Computed values

compound; symmetry; case; functional; remark; result; observed
CSe3Zn; R-3c; -; DFT (PBEsol); -; "VRH shear modulus G 18.87 GPa; Young's modulus E in the Hill approximation 50.72 GPa; c11 103.6 GPa; c12 48.99 GPa; c13 35.18 GPa; c33 62.64 GPa"; -
Ge4PbSn; I-4m2; -; PET-OMAD-S (machine-learned potential); -; "VRH shear modulus G 21.82 GPa; Young's modulus E in the Hill approximation 56.95 GPa; c11 82.04 GPa; c12 25.53 GPa; c13 38.41 GPa; c33 70.08 GPa"; -
Cu3AgBr4; Pm-3m; -; PET-OMAD-S (machine-learned potential); -; "VRH shear modulus G 9.37 GPa; Young's modulus E in the Hill approximation 26.84 GPa; highest Gamma-point phonon wavenumber of the calculated cell 181.1 cm-1; Poisson's ratio (Voigt–Reuss–Hill average) 0.432; speed of sound (longitudinal, polycrystalline) 3.466 km/s; polycrystalline shear wave velocity 1.197 km/s"; -
zircon-type scandium(III) phosphate; I4_1/amd; -; PET-OMAD-S (machine-learned potential); -; "VRH shear modulus G 83.70 GPa; Young's modulus E in the Hill approximation 213.4 GPa; c11 274.4 GPa; c12 39.86 GPa; c13 114.0 GPa; c33 392.1 GPa"; -
MoN2Zr; P-6m2; -; MACE-MPA-0 (machine-learned potential); doubtful: it relaxed to a cell whose proportions differ from the given one's by over 8%; "VRH shear modulus G 88.76 GPa; Young's modulus E in the Hill approximation 235.0 GPa; c11 383.0 GPa; c12 214.5 GPa; c13 170.5 GPa; c33 228.3 GPa"; -
tantalum monophosphide (TaP); I4_1md; under 8 GPa pressure; PET-OMAD-S (machine-learned potential); -; "VRH shear modulus G 118.4 GPa; Young's modulus E in the Hill approximation 304.4 GPa; c11 383.1 GPa; c12 203.0 GPa; c13 167.2 GPa; c33 309.0 GPa"; -
GaAlN2; P4/mmm; +0.75% uniaxial strain along [110]; DFT (PBEsol); -; "VRH shear modulus G 181.1 GPa; Young's modulus E in the Hill approximation 436.0 GPa; strain energy per atom 0.400 meV atom⁻¹; Poisson's ratio (Voigt–Reuss–Hill average) 0.203; speed of sound (longitudinal, polycrystalline) 9.154 km/s"; -
Al2NP; P3m1; -; DFT (PBE); -; "VRH shear modulus G 58.00 GPa; Young's modulus E in the Hill approximation 148.2 GPa; c11 182.7 GPa; c12 73.05 GPa; c13 62.46 GPa; c33 243.5 GPa"; -
B6Ta2V; R-3m; -; PET-OMAD-S (machine-learned potential); -; "VRH shear modulus G 208.9 GPa; Young's modulus E in the Hill approximation 491.3 GPa; highest Gamma-point phonon wavenumber of the calculated cell 871.7 cm-1; formation energy referenced to the P6/mmm phases of TaB2 and VB2 15.11 meV atom⁻¹; Poisson's ratio (Voigt–Reuss–Hill average) 0.176; speed of sound (longitudinal, polycrystalline) 7.216 km/s"; -
B1 potassium bromide; -; -; DFT (PBEsol); -; "VRH shear modulus G 8.15 GPa; Young's modulus E in the Hill approximation 20.82 GPa; c11 36.97 GPa; c12 4.80 GPa; c44 4.98 GPa; highest Gamma-point phonon wavenumber of the calculated cell 122.8 cm-1"; shear modulus 7.8 GPa (polycrystal, 298 K), Young's modulus 27 GPa, C11 34.5 GPa (293 K), C12 5.8 GPa (cubic, single crystal, 298 K), C44 5.08 GPa (single crystal, 298 K)
columbium (Nb); Im-3m; -; r2SCAN meta-GGA; doubtful; "VRH shear modulus G 26.75 GPa; Young's modulus E in the Hill approximation 76.37 GPa; Poisson's ratio (Voigt–Reuss–Hill average) 0.428; speed of sound (longitudinal, polycrystalline) 4.968 km/s; polycrystalline shear wave velocity 1.767 km/s; θD^el 228.1 K"; shear modulus 37.2 GPa (293 K, isotropic aggregate), Young's modulus 104 GPa (298 K, dynamic impact), Poisson's ratio 0.38 (annealed), longitudinal speed of sound 4900 m/s (bcc), transverse speed of sound 2092 m/s (293 K), Debye temperature 275 K (compiled low-temperature limit)
beryllium tungstate (BeWO4); F-43m; -; DFT (PBEsol); -; "VRH shear modulus G 28.18 GPa; Young's modulus E in the Hill approximation 76.27 GPa; Poisson's ratio (Voigt–Reuss–Hill average) 0.353; speed of sound (longitudinal, polycrystalline) 5.917 km/s; polycrystalline shear wave velocity 2.819 km/s"; -
ordered In0.5Ga0.5N; P3m1; -3% biaxial strain parallel to (0001); DFT (PBEsol); -; "VRH shear modulus G 71.87 GPa; Young's modulus E in the Hill approximation 190.7 GPa; c11 285.0 GPa; c12 138.3 GPa; c13 110.1 GPa"; -
rock-salt lead monoselenide; Fm-3m; -; DFT (PBEsol); -; "VRH shear modulus G 30.35 GPa; Young's modulus E in the Hill approximation 76.66 GPa; c11 138.6 GPa; c12 11.63 GPa; c44 17.59 GPa; highest Gamma-point phonon wavenumber of the calculated cell 89.65 cm-1"; shear modulus 26.2 GPa (isotropic average of measured elastic constants), Young's modulus 66.9 GPa (clausthalite), C11 117.8 GPa (cubic, single crystal, 298 K), C12 19.3 GPa (300 K), C44 15.9 GPa (rock salt, 298 K)
TaW2Cu; F-43m; -; PET-OMAD-S (machine-learned potential); -; "VRH shear modulus G 36.40 GPa; Young's modulus E in the Hill approximation 103.7 GPa; c11 232.1 GPa; c12 229.3 GPa; c44 114.7 GPa; Poisson's ratio (Voigt–Reuss–Hill average) 0.425"; -
InAlN2; P3m1; -; DFT (PBEsol); -; "VRH shear modulus G 75.76 GPa; Young's modulus E in the Hill approximation 196.6 GPa; c11 262.9 GPa; c12 108.9 GPa; c13 96.08 GPa"; -
HgNa2O2; I4/mmm; -; PET-OMAD-S (machine-learned potential); -; "VRH shear modulus G 28.02 GPa; Young's modulus E in the Hill approximation 69.58 GPa; c11 78.59 GPa; c12 11.43 GPa; c13 20.67 GPa; c33 170.8 GPa"; -
C2SiTa; P3m1; -; PET-MAD-S 1.6 (machine-learned potential); -; "VRH shear modulus G 95.10 GPa; Young's modulus E in the Hill approximation 248.0 GPa; c11 359.0 GPa; c12 92.58 GPa; c13 161.0 GPa; c33 357.5 GPa"; -
LiPSr; P6_3/mmc; -; PET-OMAD-S (machine-learned potential); -; "VRH shear modulus G 35.24 GPa; Young's modulus E in the Hill approximation 83.71 GPa; c11 101.1 GPa; c12 19.13 GPa; c13 26.49 GPa; c33 62.63 GPa"; -
BN; Fmm2; +1.5% biaxial strain in the (010) plane; rev-vdW-DF2; -; "VRH shear modulus G 91.46 GPa; Young's modulus E in the Hill approximation 218.5 GPa; strain energy per atom 12.86 meV atom⁻¹; average in-plane stress (σxx + σyy)/2 (tensile > 0) 14.85 GPa; Poisson's ratio (Voigt–Reuss–Hill average) 0.194"; "unstrained BN (cubic, F-43m): shear modulus 405 GPa (polycrystal, 298 K), Poisson's ratio 0.12; unstrained BN (hexagonal, P63/mmc): Young's modulus 85.91 GPa (ceramic, 296 K, hot-pressed, anisotropic, parallel direction)"
pyrite-type platinum diarsenide; -; -; DFT (PBEsol); -; "VRH shear modulus G 92.05 GPa; Young's modulus E in the Hill approximation 231.1 GPa; c11 326.7 GPa; c12 72.46 GPa; c44 74.01 GPa"; -
C2SiTi; P-4m2; -; PET-OMAD-S (machine-learned potential); -; "VRH shear modulus G 58.25 GPa; Young's modulus E in the Hill approximation 158.1 GPa; c11 346.8 GPa; c12 65.68 GPa; c13 136.1 GPa; c33 287.1 GPa"; -
ordered Cd0.5Mg0.5Se; P3m1; -; PET-OMAD-S (machine-learned potential); -; "VRH shear modulus G 12.69 GPa; Young's modulus E in the Hill approximation 34.94 GPa; c11 65.42 GPa; c12 42.05 GPa; c13 34.54 GPa; c33 73.29 GPa"; -
CSi2Sn; Fmm2; -; PET-OMat-S (machine-learned potential); -; "VRH shear modulus G 51.63 GPa; Young's modulus E in the Hill approximation 130.7 GPa; Poisson's ratio (Voigt–Reuss–Hill average) 0.266; speed of sound (longitudinal, polycrystalline) 6.287 km/s; polycrystalline shear wave velocity 3.552 km/s; θD^el 441.1 K"; -